r²SCAN run on Co2ZnO3 (space group C2/m), FM state finished: net magnetic moment = 1.00 μB per atom
PBEsol run on nickel chromate (space group Cmcm), +1% uniaxial deformation along [100] finished: net magnetic moment = 0.33 μB per atom
r²SCAN run on RuCoSi2 (space group P21) finished: net magnetic moment = 0.25 μB per atom
r²SCAN run on Fe3Al (space group Fm-3m) finished: net magnetic moment = 1.76 μB per atom [measured: saturation moment per atom = 1.3 μB]
PBEsol run on Ti4Rh5Ni (space group P4/mmm) finished: net magnetic moment = 0.02 μB per atom
MS2 run on MnCoPb (space group F-43m) finished: net magnetic moment = 1.92 μB per atom
r²SCAN run on NaCl-type erbium monosulfide (remark: not the ground state) finished: net magnetic moment = 1.21 μB per atom
PW91 run on Mg2LaNi9 (space group R-3m) (remark: doubtful) finished: net magnetic moment = 0.00 μB per atom
PBEsol run on LiLaVAs2 (space group Pmmm), ferromagnetic (010) planes stacked antiferromagnetically finished: net magnetic moment = 0.00 μB per atom
LDA run on Mn3Co3GaPb (space group P4mm), using the Mn3Co3GaGe cell parameters finished: net magnetic moment = 1.31 μB per atom
PBE run on La2Cr2In (space group Pbam) finished: net magnetic moment = 0.00 μB per atom
PBEsol run on PdNi3 (space group Cmmm), -3.6% isotropic strain within the (100) plane finished: net magnetic moment = 0.55 μB per atom [measured: unstrained Ni0.75Pd0.25 (alloy, Fm-3m): saturation moment per atom = 0.59 μB]
PBE run on ErAgOS (space group I-4m2) finished: net magnetic moment = 0.71 μB per atom
LDA+U run on MnOF (space group Pnma), -1.5% isotropic strain within the (100) plane finished: net magnetic moment = 1.33 μB per atom
PBE run on NiHfO3 (space group R-3), using the NiTiO3 cell parameters finished: net magnetic moment = 0.40 μB per atom
r²SCAN run on Te2V2O9 (space group Fdd2) finished: net magnetic moment = 0.00 μB per atom
PBE run on HfVO4 (space group P-421m), (001) biaxial strain, ε_∥ = +2%, ε_⊥ = 0 finished: net magnetic moment = 0.17 μB per atom
r²SCAN run on CoNiB (space group Fmmm) finished: net magnetic moment = 0.43 μB per atom
PBEsol run on MnFe2Co (space group Cmmm), +1.5% isotropic strain within the (100) plane finished: net magnetic moment = 1.86 μB per atom
LDA run on NiAs-type MnSe (space group P63/mmc), +1% biaxial strain in the (0001) plane finished: net magnetic moment = 0.00 μB per atom
PBEsol run on MnCoAsBr (space group P3m1), at 4 GPa finished: net magnetic moment = 0.62 μB per atom
LDA run on PtNi3 (space group Pm-3m), on the lattice of MnNi3 (remark: doubtful) finished: net magnetic moment = 0.39 μB per atom [measured: unstrained PtNi3 (Cu3Au type, Pm-3m): saturation moment per atom = 0.415 μB (0 K, ordered state)]
LDA run on MnFe3 (space group P4/mmm) finished: net magnetic moment = 1.75 μB per atom
TPSS run on CoPt (space group P63/mmc), FM state finished: net magnetic moment = 1.10 μB per atom [measured: CoPt (L1_0, P4/mmm): saturation moment per atom = 0.95 μB (sample only partially ordered, neutron diffraction)]
RPBE run on manganese bismuth (space group P63/mmc), ferromagnetic (10-10) planes stacked antiferromagnetically finished: net magnetic moment = 0.00 μB per atom [measured: MnBi (low-temperature phase, P63/mmc): saturation moment per atom = 1.98 μB]
PBE+U run on BaSr2Mn2O5 (space group Immm) finished: net magnetic moment = 0.91 μB per atom
r²SCAN run on Li2CoGe2O6 (space group Fdd2) finished: net magnetic moment = 0.27 μB per atom
rev-vdW-DF2 run on MnPS3 (space group C2/m), +1.5% uniaxial strain along [010], other dimensions held finished: net magnetic moment = 0.00 μB per atom
LDA run on RhCo (space group R-3m) finished: net magnetic moment = 0.00 μB per atom
LDA run on MnGa2SiO6 (space group P-6m2), at 9 GPa finished: net magnetic moment = 0.40 μB per atom
PBE run on R-phase bismuth ferrite, -0.5% uniaxial deformation along [11-20] (remark: not the ground state) finished: net magnetic moment = 0.78 μB per atom [measured: BiFeO3 (perovskite): saturation moment per atom = 0.01 μB (in a saturating field, 5 K, weak ferromagnetism of canted antiferromagnet, epitaxial film, SQUID magnetometry)]
r²SCAN run on Ca3Fe2W2O12 (space group Pm) finished: net magnetic moment = 0.00 μB per atom